Within SevenNet-l3i5 (machine-learned potential), W2Ta3TiN6 [P3m1, No. 156] is found to have a bulk modulus B of 252 GPa. Within HSE, CuCo2Mo [I4/mmm, No. 139] is found to have an elastic Debye temperature θD of 481.5 K. the Cu2NiCo2(10-11) surface [R-3m, No. 166] (film 8.5 angstroms in thickness) was studied in r²SCAN, where its average nearest-neighbor distance equals 2.427 angstrom, its vertical distance between the film's topmost and bottommost nuclei equals 7.689 angstrom and its closest atom–atom distance equals 2.366 angstrom. A (10-10) slab of Fe2Ge (roughly 11 Å in thickness, outermost Fe sites occupied by Pt) was studied in SCAN+rVV10, where its magnetization M equals 1.36 Bohr magnetons per atom. CaSr3O4 [Pm-3m, No. 221] was studied in HSE, where its mean atomic volume equals 16.5 Å³ per atom. A neutral Sn-on-Ti antisite (site 2 of 2) in ZrTi2SnS8 [P2/m] (24-atom cell, from the pure elements) was studied in HSE06+D3(BJ) (remark: doubtful: it includes the strain energy of another functional's geometry), where its E_form equals 3.05 eV. the Cr2Zr2HfN5(001) surface [C2/m, No. 12] (film 9.8 angstroms in thickness) was studied in r²SCAN (remark: doubtful), where its WF equals 2.30 eV. PdSi15O32 [P1, No. 1] was studied in r²SCAN, where its a equals 9.466 angstrom, its cell parameter along the b axis equals 9.806 angstrom and its c-axis length equals 9.894 angstrom. Within r²SCAN, the Ti_Zr⁰ defect (site 1 of 2) in a sheet of PdTiZr2Te8 (periodic cell with 36 atoms) is found to have a geometric thickness (center to center of the outermost atoms) of 3.644 angstrom, an average outward breathing displacement of the defect's nearest neighbours of -0.097 angstrom and a max. displacement of host atoms of 0.114 angstrom. Within MACE-MPA-0 (machine-learned potential), the Zn3Hf5(110) surface [P4/mmm, No. 123] (film 11.3 angstroms in thickness) is found to have a surface formation energy of 1.69 J/m^2. the CdAg2SiS3Te(010) surface [Cm, No. 8] (film 3.9 angstroms in thickness) was studied in GGA-PBEsol, where its EA equals 3.69 eV. the CoRhSrSi2(100) surface [I-4m2, No. 119] (film 4.0 angstroms in thickness) was studied in LDA (VWN) (remark: doubtful: it includes the strain energy of another functional's geometry), where its surface formation energy equals 1.77 J/m^2. Within N12, Ir substituting for Pt (4-fold site) in Ba2Pt3AuGa4 [P-4m2] (1 in 12) is found to have an electronic DOS in a window of about ±0.4 eV centered on the Fermi energy of 0.551 states/eV per atom. Measurements on undoped Sr2SnO4 (Cmce) find an optical gap of 4.6 eV (roughly, at an unstated temperature, by optical absorption). Within GGA-PBEsol, the Ge_O defect (site 1 of 3) in distrontium stannate (Sr2SnO4) [P4_2/ncm, No. 138] (substitution level 1/16) (remark: doubtful) is found to have a computed largest energy gap near the Fermi level of 0.554 eV. A neutral P vacancy in Ni7GaP2 [I4/mmm] (50-atom cell) was studied in GGA-PBEsol, where its electronic DOS in a window of about ±0.4 eV centered on the Fermi energy equals 0.576 states/eV per atom. In experiments on K2H2AlOF5 (Cmcm), a = 9.2, b = 8.119, c = 7.486 Å (diffraction, on the paper's own axes). K2H2AlOF5 [Cmcm, No. 63] was studied in HSE, where its a equals 9.664 angstrom, its cell parameter along the b axis equals 8.030 angstrom and its c-axis length equals 7.503 angstrom.